First-principles data

formula	symmetry	case	experiment	functional	result
Fe-Pt-Ni compound Fe$_4$PtNi$_3$	C2/m, monoclinic	(001) in-plane biaxial strain of +1%	-	PBE	lattice parameter a 8.246 Å; lattice parameter b 3.661 Å; c 7.167 Å; calculated density 10.18 g/cm^3; mean nearest-neighbour distance 2.502 Å; shortest Fe–neighbor distance in the first coordination shell 2.474 Å
gamma-TaNO	-	[010] axis strained uniaxially by -1.5%	unstrained TaNO (C2/m): volume 13.51 Å³/atom (diffraction)	SevenNet-0 (machine-learned potential)	cell volume per atom 13.7 Å3/atom